First-principles data

We ran HSE06 on t-FeLiO2 in Pna2_1 and found that its calculated minimum direct band gap is 4.74 eV and its mass density is 3.56 g/cm3. Experiment gives FeLiO2 (cubic, Fm-3m) a density of 4.368 g/cm³ (single crystal).
When BiLu2O3F3 in Imm2 is calculated with HSE06, the calculated minimum direct band gap is 4.41 eV and the mass density is 9.00 g/cm3.
We ran r2SCAN on FeMnS2 in P-42c and found that its average volume per atom is 20.1 Å³ per atom.
We ran r2SCAN+U on WNaF6 in C2/m and found that its formation energy is -2.90 eV/atom. When WNaF6 (phase not stated) is measured, the formation enthalpy is -2211 kJ/mol (single crystal).
We ran r2SCAN on Cu2O4Se in C2/m and found that its formation energy is -0.72 eV/atom.
We ran r2SCAN on Lu2ReC2 in Pnma and found that its formation energy is -0.59 eV/atom.
When K2CuAuCl6 in P21/c is calculated with r2SCAN+rVV10, the average volume per atom is 25.0 Å³ per atom.
We ran PBE on Fe2La2I in P6_3/mmc and found that its formation energy is -0.49 eV/atom.
When NbNaO3 in Pnma is calculated with r2SCAN, the formation energy is -2.73 eV/atom. Experimentally, NbNaO3 (Pbcm) has a formation enthalpy of -1315.9 kJ/mol (298 K).
We ran r2SCAN+U on WCl3 in R-3c and found that its formation energy is -0.98 eV/atom.
We ran r2SCAN0 on SiO2 in C222_1 and found that its average volume per atom is 14.9 Å³ per atom. When SiO2 (C2221) is measured, the volume is 15.08 Å³/atom (diffraction).
When Na5VO8S in P-42m is calculated with r2SCAN, the formation energy is -2.13 eV/atom.
We ran r2SCAN on Gd2LuPt2 in R-3 and found that its mass density is 12.09 g/cm3, its formation energy ΔEcp relative to the most competing phases is -8 meV/atom, its E_coh is 5.86 eV/atom and its DOS(EF) is 0.75 per eV per atom.
When Tl3FeF5 in Cmcm is calculated with r2SCAN+U, the formation energy is -2.05 eV/atom.
We ran r2SCAN on WGdBa2O6 in Fm-3m and found that its largest atomic magnetic moment is 6.87 μB, its net magnetization is 0.61 T and its energy gain of the FM state over the most stable alternative spin configuration is 23 meV per magnetic atom.
When CoNiF6 in R-3 (element: Co) is calculated with PBEsol+U+V, the mean Hubbard parameter U from linear-response calculations is 8.01 eV, the average metal–ligand intersite Hubbard V from linear response is 1.26 eV and the PBEsol+U+V d-orbital weight at the VBM is 9 %.
We ran r2SCAN+rVV10 on PbGeTe2 in Cm and found that its mass density is 7.25 g/cm3, its formation energy ΔEcp relative to the most competing phases is 43 meV/atom and its E_coh is 3.28 eV/atom.
When Sn2IrRhTa2 in F-43m is calculated with HSE06, the calculated electronic band gap is 1.63 eV.
We ran PBE on HoRb2IO6 in Fm-3m and found that its mass density is 6.28 g/cm3 and its formation energy ΔEcp relative to the most competing phases is 15 meV/atom.
When Fe3O5B ludwigite in Pbam is calculated with r2SCAN+U, the bulk modulus K is 172 GPa.
When AlAuZr in P-6m2 is calculated with r2SCAN, the shear modulus of elasticity is 75.2 GPa and the Young's modulus E is 190 GPa.
We ran r2SCAN on AlLuLi2O4 in I-42m and found that its average volume per atom is 10.1 Å³ per atom.
When CoBa3O5 in I4/mcm is calculated with r2SCAN, the average volume per atom is 17.1 Å³ per atom.
We ran r2SCAN+rVV10 on AgBi2O2Cl3 in I4/mmm and found that its mass density is 6.92 g/cm3 and its E_coh is 3.50 eV/atom.